Calculated properties

According to GGA-PBE, HfSnO4 (space group Cmmm) (+2.4% biaxial strain in the (001) plane, other dimensions held) has a strain energy E_s of 16.68 meV/atom and an average of the two in-plane principal stresses (tension taken as positive) of 8.456 GPa.
At the DFT-LDA level, SnPI (space group #8) shows a calculated minimum direct band gap of 0.472 eV.
At the rSCAN level, ordered MnPS1.5Se1.5 (space group #8) (remark: doubtful: it includes the strain energy of another functional's geometry) shows a heat of formation of -0.57 eV/atom.
At the DFT-LDA level, Sr2FeCuO6 (space group #225) shows a net magnetization of 0.37 Bohr magnetons per atom.
According to GGA-PBE, TaSi2 (space group I4/mmm) has an atomic volume of 14.7 Å^3/atom. Measurements on TaSi2 (P6422) find a volume of 14.47 Å³/atom (diffraction).
According to GGA-PBE, CaNi4S8 (space group R-3m) (remark: not the ground state) has a theoretical density of 3.359 g/cm³, a nearest-neighbor distance averaged over all atoms of 2.328 angstrom, a cell parameter a of 6.791 angstrom, a c-axis length of 19.73 angstrom and a mean distance between the calcium site and the 6 closest atoms of 2.840 angstrom.
According to r²SCAN, La2ScAlO6 (space group #87) (+3% (001) biaxial strain, out-of-plane dimension fixed) has a m_e* of 0.75 m_e.
According to PET-OMat-S+D3(BJ) (machine-learned potential), wolframite indium orthoniobate (+5.4% [001]/[010] shear strain) has a strain energy E_s of 7.138 meV/atom and a shear stress component of 3.380 GPa.
At the PBE+D3(BJ) level, WMoN2Cl2 (space group P-6m2) shows a heat of formation of 0.10 eV/atom.
At the MACE-MPA-0 (machine-learned potential) level, In5Au2Sb7 (space group #160) shows an atomic volume of 34.2 Å^3/atom.
According to GLLB-SC, SnCdO2 (space group #39) has a hole effective mass (harmonic mean over directions) of 1.079 m_e.
At the GGA-PBE level, ordered CaMg0.5Zn1.5O3 (space group #146) shows a cell parameter a of 6.011 angstrom, a c-axis length of 16.04 angstrom, a theoretical density of 3.935 g/cm³, a nearest-neighbor distance averaged over all atoms of 2.027 angstrom, a shortest Ca nearest-neighbour distance of 2.183 angstrom and a distance from calcium to the furthest atom in its first coordination sphere of 2.508 angstrom.
At the PBE+D3(BJ) level, ordered Cd0.5Zn0.5S (space group #156) (-2.4% uniaxial deformation along [1-100]) shows a strain energy E_s of 2.160 meV/atom and a uniaxial stress (tension positive) of -1.190 GPa.
At the optB88-vdW level, GaAl6As6Bi (space group #160) shows an atomic volume of 24.9 Å^3/atom.
According to PET-OMat-S (machine-learned potential), NbZr2CN2 (space group #156) has a heat of formation of -1.35 eV/atom.
At the Vashishta (force field) level, wurtzite indium(III) phosphide ((11-20) biaxial strain, ε = -1%) shows an atomic volume of 25.5 Å^3/atom. Experimentally, unstrained InP (F-43m) has a volume of 25.03 Å³/atom (diffraction).